Simulation summary

DFT (r2SCAN) run on Ti5Cu (Cmmm) finished: calculated bandgap = 0.00 eV
r2SCAN+D3(BJ) run on gold difluoride (Cmce), +2% uniaxial strain along [001] finished: calculated bandgap = 0.00 eV
vdW-DF2 run on Ga4AlN5 (I-4m2), on the lattice of In4AlN5 finished: calculated bandgap = 0.00 eV; vs experimental value: Al0.2Ga0.8N (alloy, P63mc): band gap = 3.81 eV (film, photoluminescence peak)
hybrid DFT (HSE06) run on ZrRu2Sn (Fm-3m) (remark: doubtful) finished: calculated bandgap = 0.49 eV
DFT (PBEsol) run on Y2Si3 (Fdd2), on the lattice of Sc2Si3 finished: calculated bandgap = 0.00 eV
hybrid DFT (HSE06) run on brookite titanium dioxide (Pbca) finished: calculated bandgap = 3.91 eV; vs experimental value: band gap = 3.0 eV (brookite)
hybrid DFT (HSE06) run on LaMg2Ag4 (I4/mmm) finished: calculated bandgap = 0.00 eV
PBEsol+DMFT run on YCoAl5 (P4/mmm), +3% uniaxial strain along [100] finished: calculated bandgap = 0.00 eV
hybrid DFT (HSE06) run on In3AlSb4 (Amm2) finished: calculated bandgap = 0.68 eV
MS2 run on AlZrSiN (P63mc), on the lattice of AlTiSiN finished: calculated bandgap = 0.00 eV
r2SCANh run on YAgS2 (C2) finished: calculated bandgap = 2.23 eV
B1WC run on Ga2ZnGeN4 (I-4) finished: calculated bandgap = 2.78 eV; vs experimental value: Ga2ZnGeN4 (alloy, P63mc): band gap = 3.02 eV
r2SCAN+SOC run on hafnium monosilicide (Cmcm), on the lattice of TiSi finished: calculated bandgap = 0.00 eV
optB88-vdW run on MgCdInBi (Pmmm) finished: calculated bandgap = 0.00 eV
HSE12s run on Rb2TeO4 (I-42m) finished: calculated bandgap = 5.20 eV
DD-r2SCANH run on B2AsSb (P-4m2), -1.5% uniaxial strain along [001] finished: calculated bandgap = 1.26 eV